La2NiO6Ti (P21/c) by DFT-PBE → volume 12 Å³/atom
PaPtSi (P-6m2) by DFT (r2SCAN) → density 12.91 g/cm³, energy above competing phases 6 meV/atom, cohesive energy 6.59 eV/atom, states at Fermi level 0.95 per eV per atom
CsSn (P42/nmc) by hybrid DFT (HSE06) → calculated band gap 1.1 eV
Ni2Fe3F10 (C2/m) by r2SCAN+U → density 4.34 g/cm³, energy above competing phases 32 meV/atom
F4FeLi (I41md) by PBE0 → calculated least direct gap 6.00 eV, density 3.53 g/cm³
MgNaSb (P4/nmm) by hybrid DFT (HSE06) → calculated least direct gap 1.69 eV
B2CeIr2 (Fddd) by DFT (r2SCAN) → largest atomic moment 0.96 μB, magnetisation 0.17 T, size of the spin polarisation at Fermi level 29 %, lead of parallel spins over the best other order 3 meV per magnetic atom
LiU6Be2 (P6/mmm) by DFT (r2SCAN) → net moment 0.0 μB/atom
hexagonal AlGdPd by DFT-PBE → volume 20 Å³/atom
Cs2O4Os (P63/mcm) by DFT (r2SCAN) → net moment 0.0 μB/atom
Cl2OS (P21/c) by r2SCAN+D4 → density 2.07 g/cm³, energy above competing phases -42 meV/atom
GdPt9 (Cmmm) by DFT-PBE → energy of formation -0.3 eV/atom
Li2O4W (Fd-3m) by DFT (r2SCAN) → electronic permittivity by r2SCAN 3.19
Cl2CsTl (Fm-3m) by HSEsol → energy of formation -1.5 eV/atom
FeIrNaO6Sr (R3) by r2SCAN+U → volume 12 Å³/atom
AgCsF2 (R-3m) by DFT (r2SCAN) → density 3.90 g/cm³, energy above competing phases 104 meV/atom, cohesive energy 3.27 eV/atom
LiMnO2 (Cm) by DFT (r2SCAN) → volume 9 Å³/atom; vs experimental value: LiMnO2 (Pmmn): volume 9.23 Å³/atom (diffraction)
F6Mn2Ni (P-31m), transition: Curie by r2SCAN+U fit to orders, Monte Carlo → Curie temperature by the fit to orders 88 K
PtTe (P-3m1) by r2SCAN+rVV10 → volume 26 Å³/atom; vs experimental value: PtTe (P63/mmc): volume 19.93 Å³/atom (diffraction)
IrLuSe3 (Pnma) by DFT (r2SCAN) → shear modulus 27 GPa, Young's modulus 75 GPa
I2Sr (Pnma) by DFT (r2SCAN) → energy of formation -1.9 eV/atom; vs experimental value: I2Sr (Pbca): formation enthalpy -135.5 kcal/mol (298 K)
BrIrTh (P-3m1) by r2SCAN+rVV10 → net moment 0.0 μB/atom
Ba2HO22P6V3 (P-1) by r2SCAN+U (remark: the magnetic order is undecided) → net moment 0.2 μB/atom
TaTe4Ti (P2/m) by r2SCAN+rVV10 → volume 27 Å³/atom
Lu10O23Se4 (C2/c) by hybrid DFT (HSE06) → calculated band gap 5.6 eV
CaH6KPd2 (Fm-3m) by DFT-PBEsol → net moment 0.0 μB/atom
BPW2 (Amm2), no spin by DFT-PBE → density 13.53 g/cm³, cohesive energy 6.94 eV/atom, states at Fermi level 0.44 per eV per atom
LaRhSi (P4/nmm) by r2SCAN+rVV10 → density 7.13 g/cm³, energy above competing phases 43 meV/atom, cohesive energy 5.95 eV/atom, states at Fermi level 0.58 per eV per atom
rock-salt GdP by DFT-PBE → volume 24 Å³/atom
MgCdS2 (F-43m) by DFT (r2SCAN) → energy of formation -1.2 eV/atom
ClNZr2 (P-3m1) by r2SCAN+rVV10 → density 5.60 g/cm³, energy above competing phases 18 meV/atom, cohesive energy 6.31 eV/atom, states at Fermi level 0.45 per eV per atom
Cl5Cs3Fe (P21/m) by r2SCAN+U+rVV10 → energy of formation -1.9 eV/atom